Calculated properties

Compound  Space group  Case  Functional  Remark  Result  experiment
triclinic Na$_{24}$Er$_7$GaBr$_{48}$  P-1, No. 2  -  r2SCAN+rVV10  -  bulk modulus B$_0$ 22 GPa  -
Cu2ZnSnS4  I-42m  (111) surface  r2SCAN+rVV10  may be polar  surface energy per unit area 0.70 J/m²  -
MnPt11Ge24  P2/m  -  DFT (r2SCAN)  -  shear modulus 60 GPa; modulus of elasticity 156 GPa  -
monoclinic C$_2$H$_2$N$_6$  P2$_1$/c, No. 14  -  r2SCAN+rVV10  -  shear modulus 13 GPa; modulus of elasticity 34 GPa  -
rhombohedral BiSbTe$_3$  R3m, No. 160  -  r2SCAN+rVV10  -  calculated smallest valence-to-conduction band separation at the same k-point 0.56 eV  -
triclinic Ba$_7$BiTi$_{20}$O$_{36}$  P1, No. 1  -  r2SCAN+U  -  calculated VBM–CBM gap 0.31 eV  -
monoclinic Bi$_2$(SeO$_3$)$_2$(SeO$_4$)  C2/c, No. 15  -  HSEsol  -  magnetic moment per atom 0.00 μB per atom  -
orthorhombic ScCoGe (101)  Pnma, No. 62  -  RPBE  on (101), with the saddle 0.45 eV below the gas  RPBE energy barrier for dissociative chemisorption of H$_2$O(g) 0.00 eV  -
γ-TiAl  -  NSP calculation  r2SCAN+rVV10  -  ΔH$_f$ -0.44 eV atom⁻¹  TiAl (P4/mmm): formation enthalpy = -72.7 kJ/mol, or -0.377 eV per atom
monoclinic SrLaTa$_2$O$_3$N$_3$  Pc, No. 7  -  hybrid DFT (HSE06)  -  calculated VBM–CBM gap 2.05 eV  -
rhombohedral CaCu$_3$MnRu$_3$O$_{12}$  R-3, No. 148  -  DFT (r2SCAN)  -  calculated VBM–CBM gap 0.00 eV  -
Ta3C  R-3m  -  DFT (r2SCAN)  -  DFT-r2SCAN adsorption energy of atomic hydrogen -1.43 eV  -
tetragonal Cu$_2$ZnGeTe$_4$  I-4, No. 82  point defect Cu$_\text{i}$  the study of a defect (r2SCAN, against HSE06's band edges)  -  formation energy of the defect with the Fermi level at mid-gap, under growth conditions that favour it 1.12 eV; interstitial E$_f$ at E$_F$ = E$_g$/2 (elemental chemical potential) 0.92 eV  -
rhombohedral SnTe  R3m, No. 160  -  r2SCAN+rVV10  -  average volume per atom 31.9 Å3/atom  SnTe (Fm-3m): volume = 31.11 Å³/atom (diffraction)
tetragonal FeGa$_2$Al$_6$  I4/mmm, No. 139  -  DFT (r2SCAN)  -  average volume per atom 15.4 Å3/atom  -
wurtzite GaAs (10-13)  -  -  DFT (r2SCAN)  -  surface energy per unit area 0.79 J/m²  GaAs (zinc-blende, F-43m): surface energy = 0.86 J/m² ((110) face)